Computed values

According to optB86b-vdW, Sn9Pb3O16 (C222, no. 21) has a hole mass (harmonic mean over directions) of 0.885 m_e.
At the DFT (PBEsol) level, a neutral C interstitial (C_i) in A7 Sb (cell size N_atoms = 32) shows a density of states within about 0.4 eV of the Fermi level of 0.350 states/eV per atom.
At the r2SCAN+rVV10 level, the (010) surface of Sc2GeHfO7 (Cm, no. 8) (4.4 Å thick layer) shows an ionization potential of 6.0 eV.
At the PET-OMAD-S+D3(BJ) (machine-learned potential) level, ordered GaSe0.75S0.25 (Cm, no. 8) shows a volume of 22 Å³ per atom.
At the DFT (r2SCAN) level, ferroelectric LiTaO3 shows a volume of 11 Å³ per atom. As measured, it has a volume of 10.56 Å³/atom (diffraction).
At the PET-OMAD-S (machine-learned potential) level, CsCl-type CsI (Pm-3m) shows a volume of 46 Å³ per atom. When it is measured, the volume is 47.62 Å³/atom (diffraction).
At the DFT (PBEsol) level, W4Ge3Si5 (Cm) shows a density of states within about 0.4 eV of the Fermi level of 0.178 states/eV per atom.
At the DFT (r2SCAN) level, the (110) surface of TiNbGe4 (F222, no. 22) (6.5 Å thick layer) shows a work function of 4.5 eV.
At the PET-OMat-S (machine-learned potential) level, CoCu (R-3m, no. 166) (remark: without LO-TO splitting) shows a highest zone-center phonon frequency of 270 cm⁻¹.
At the r2SCAN+rVV10 level, Cd2Hg3Se2Te3 (Cm) (remark: doubtful: it includes the strain energy of another functional's geometry) shows a formation energy of -0.3 eV per atom.
According to PBE+D3, the (11-20) surface of CuPt-ordered In2PAs (R3m) (8.5 Å film) (remark: doubtful: it includes the strain energy of another functional's geometry) has a surface energy of 0.7 J/m².
At the rev-vdW-DF2 level, a sheet of CoI2 (P-3m1) (4 layers) shows a work function of 4.8 eV.
At the DFT (r2SCAN) level, a neutral C-on-Si antisite (C_Si) (next to 3 C) in Si5C3 (P1, no. 1) (cell size N_atoms = 32) shows a density of states within about 0.4 eV of the Fermi level of 0.105 states/eV per atom.
At the DFT (PBE) level, the (010) surface of Ag2CuSn (P21/m) (4.5 Å film) (remark: doubtful: it includes the strain energy of another functional's geometry) shows a surface energy of 0.6 J/m².
According to RPBE, the (11-20) surface of ordered MgS0.5Se0.5 (R-3m, no. 166) (9.4 Å thick layer) has a surface energy of 0.8 J/m².
At the DFT (PBE) level, a Ti dopant on a Hf site (Ti_Hf) in a sheet of HfSe2 (1 of 12 replaced) (remark: doubtful: it includes the strain energy of another functional's geometry) shows a substitution energy of 0.8 eV.